Computed values

At the r²SCAN level, TiMn2Fe5 (space group I4/mmm) ((001) plane strained biaxially by -1.5%) (remark: doubtful) shows a mean atomic volume of 12.8 Å3/atom. At the MACE-MPA-0 (machine-learned potential) level, IrPdNi4Ge4Si2 (space group I4mm) (+2.4% biaxial strain in the (100) plane) shows a mean atomic volume of 14.3 Å3/atom. At the GGA-PBEsol level, 15R-silicon carbide (space group R3m) shows a mean atomic volume of 10.4 Å3/atom. Experimentally, SiC (P3m1) has a volume of 10.35 Å³/atom (diffraction). According to r²SCAN, AsBi (space group C2/m) (remark: doubtful: it relaxed to a cell whose proportions differ from the given one's by over 8%) has a mean atomic volume of 30.5 Å3/atom. According to GGA-PBEsol, GeSi13 (space group Cm) (+1.6% uniaxial strain along [010]) has a mean atomic volume of 20.5 Å3/atom. According to rev-vdW-DF2, Ca3Ag2Sn2As4 (space group P-3m1) has a mean atomic volume of 25.3 Å3/atom. According to HSE, CaTiH5 (space group Imma) has a mean atomic volume of 11.5 Å3/atom. According to GGA-PBEsol, CoNi3Ag2 (space group P3m1) has a mean atomic volume of 12.6 Å3/atom. At the GGA-PBEsol level, LaOs2Zn2C (space group P4/mmm) shows a mean atomic volume of 15.6 Å3/atom. According to mBEEF, SrCaMgPAs (space group Cmc2_1) ((100) plane strained biaxially by +1.2%) has a mean atomic volume of 26.7 Å3/atom. At the GGA-PBEsol level, CdHgV2O6 (space group P1) shows a mean atomic volume of 18.1 Å3/atom. At the r2SCAN+rVV10 level, Cu2PtNiAl4 (space group P4/mmm) shows a mean atomic volume of 12.9 Å3/atom.